{"compound": "H1 Li4", "space_group": "#164", "method": "r2SCAN+rVV10", "average volume per atom [Å³/atom]": 15.1}
{"compound": "Lu1 Ni1 Si2", "space_group": "#63", "method": "r2SCAN", "average volume per atom [Å³/atom]": 15.4}
{"compound": "C1 Ge6 Y10", "space_group": "#162", "method": "r2SCAN", "average volume per atom [Å³/atom]": 23.8}
{"compound": "Au1 Na1 Te1", "space_group": "#194", "method": "r2SCAN", "average volume per atom [Å³/atom]": 26.6, "measured": "volume 25.54 Å³/atom (diffraction)"}
{"compound": "C2 Ga2 Th1", "space_group": "#164", "method": "vdW-DF3-opt2", "average volume per atom [Å³/atom]": 14.1}
{"compound": "TlCu3Se2", "space_group": "C2/m", "method": "r2SCAN", "average volume per atom [Å³/atom]": 19.7}
{"compound": "Te3 Tl5", "space_group": "#140", "method": "r2SCAN+rVV10", "average volume per atom [Å³/atom]": 31.9, "measured": "volume 31.37 Å³/atom (diffraction)"}
{"compound": "Ca1 Li2 Si3", "space_group": "#191", "method": "PBEsol", "average volume per atom [Å³/atom]": 16.1}